Calculated properties

crystal; space group; system; method; remark; result; experiment
hexagonal PdBaO3; P6_3/mmc, no. 194; -; DFT-PBEsol; -; "mean high-frequency relative permittivity 5.810; static refractive index n(0) averaged over directions 2.410"; -
tetragonal SnScMg2; P4/mmm, no. 123; at a pressure of 6 GPa; LAK; -; volume 20.3 Å³ per atom; -
orthorhombic PdSbSe; Pmn2_1, no. 31; -; LAK; -; N(E) within ~0.2 eV of EF 0.473 states/eV per atom; -
trigonal SnSrSO6; P312, no. 149; -; PBE0-1/3; -; theoretical bandgap energy 6.55 eV; -
tetragonal In4As2PSb; I-4, no. 82; biaxial ε∥ = +2%, (001) plane; sX-LDA; -; "strain energy 5.603 meV atom⁻¹; average in-plane stress (σxx + σyy)/2 (tensile > 0) 1.562 GPa"; -
C40 chromium disilicide; P6_222, no. 180; +4.5% uniaxial deformation along [11-20], cell otherwise fixed; DFT-PBEsol; without LO-TO splitting; highest optical phonon frequency at Γ 469 cm⁻¹; unstrained CrSi2 (P6422): highest zone-centre phonon 456 cm⁻¹ (single crystal, 295 K, circularly polarised Raman)
Zn4Pd2GaAl; P-6m2; -; AM05; -; N(E) within ~0.2 eV of EF 0.233 states/eV per atom; -
orthorhombic Pd2Fe2Cr; Fmmm, no. 69; -; DFT-PBEsol; doubtful: the cell and its end members may not have kept one structure; alloy formation enthalpy from the I4/mmm parent compounds Cr3Pd2 and Fe3Pd2 51.41 meV atom⁻¹; -
YSc2GaN4; Cmmm; -0.8% biaxial strain in the (001) plane; PET-OMat-S (machine-learned potential); without LO-TO splitting; highest optical phonon frequency at Γ 611 cm⁻¹; -
monoclinic Sn4Sr2Sb3As; Cm, no. 8; -; DFT (r2SCAN); -; volume 31.6 Å³ per atom; -
cubic Lu4C3; I-43d, no. 220; -; HLE16; -; theoretical bandgap energy 1.00 eV; -
chalcopyrite SnMgAs2; I-42d, no. 122; -; DFT (r2SCAN); -; bulk modulus 54 GPa; -
rhombohedral TlYTe2; R-3m, no. 166; -; PET-MAD-S 1.6 (machine-learned potential); -; volume 34.8 Å³ per atom; -
tetragonal Fe8Sb3As; I4mm, no. 107; -; PBEsol+DMFT; -; "highest long-lived on-site d-electron moment in the paramagnetic (PM) phase 2.433 μ_B; max. instantaneous d moment 2.671 μ_B"; -
tetragonal MoSrF6; I4/m, no. 87; +1% strain applied along the [110] axis; DFT (r2SCAN); -; volume 21.0 Å³ per atom; -
cubic Zr3HfCN3; Pm-3m, no. 221; -; DFT (LDA); -; "N(E) within ~0.2 eV of EF 0.278 states/eV per atom; VRH shear modulus G 177.9 GPa; Hill Young's modulus EH 440.7 GPa; stiffness matrix element C11 616.3 GPa; stiffness matrix element C12 113.3 GPa; stiffness matrix element C44 140.7 GPa"; -
cubic PbMgF6; Fm-3m, no. 225; -; DFT-PBEsol; doubtful; hole effective mass (harmonic mean over directions) 2.948 m₀; -
cubic CoIrZrMg; F-43m, no. 216; biaxial ε∥ = -1.5%, (110) plane; hybrid DFT (HSE06); -; volume 15.0 Å³ per atom; -
Co2PtNiAlSi; I212121; -1.5% biaxial strain in the (100) plane, other dimensions held; PET-OMAD-S (machine-learned potential); without LO-TO splitting; highest optical phonon frequency at Γ 460 cm⁻¹; -
trigonal InKO2; P-3m1, no. 164; -; DFT (r2SCAN); -; "lattice parameter along the a axis 3.281 angstrom; c lattice constant 6.322 angstrom; ρ_calc 5.239 g/cc; mean distance to the closest neighbouring atom 2.356 angstrom"; -
Sn3SSe5; R3; -; MACE-MPA-0+D3(BJ) (machine-learned potential); -; ΔEf -0.44 eV/atom; -
monoclinic TiZrSr2O6; C2/m, no. 12; biaxial ε∥ = +0.8%, (001) plane; MACE-MPA-0+D3(BJ) (machine-learned potential); -; volume 13.2 Å³ per atom; -
Z-phase CrTaN; P4/nmm, no. 129; +1% equibiaxial strain in (100), other strain components zero; rev-vdW-DF2; -; "N(E) within ~0.2 eV of EF 0.362 states/eV per atom; strain energy 4.404 meV atom⁻¹; average in-plane stress (σxx + σyy)/2 (tensile > 0) 6.638 GPa"; -
tetragonal CuZrHf; P4/nmm, no. 129; -; DFT-PBEsol; doubtful; bulk resistivity × MFP, c direction 24.32 10⁻¹⁶ Ω m²; -
tetragonal CoNiS2; P-4m2, no. 115; -; rev-vdW-DF2; "not the ground state; doubtful"; volume 15.8 Å³ per atom; -
tetragonal CdCaSr; P4/nmm, no. 129; -; DFT-PBEsol; without LO-TO splitting; highest optical phonon frequency at Γ 204 cm⁻¹; -
orthorhombic ZnPtBa2Sb2; Amm2, no. 38; -; DFT-PBEsol; -; "N(E) within ~0.4 eV of EF 0.507 states/eV per atom; maximum phonon frequency at Γ (simulation cell) 182.5 cm⁻¹"; -
monoclinic TiHfMg2N4; P2/m, no. 10; -; N12; -; volume 10.2 Å³ per atom; -
FrCs3Br4; Cmmm; -2.25% biaxial strain in the (010) plane; DFT (r2SCAN); without LO-TO splitting; highest optical phonon frequency at Γ 90 cm⁻¹; -
hexagonal cobalt monosilicide; P6_3/mmc, no. 194; -; LAK; -; "N(E) within ~0.2 eV of EF 0.499 states/eV per atom; mean carrier speed at the Fermi energy 5.560 10⁵ m/s"; -
orthorhombic Ni5Ag; Pmmm, no. 47; -; MACE-MPA-0 (machine-learned potential); -; lowest zone-center optical phonon frequency (negative if imaginary) 97.91 cm⁻¹; -
cubic RhMnTiGe; F-43m, no. 216; biaxial ε∥ = +1.6%, (001) plane; LAK; -; volume 13.9 Å³ per atom; -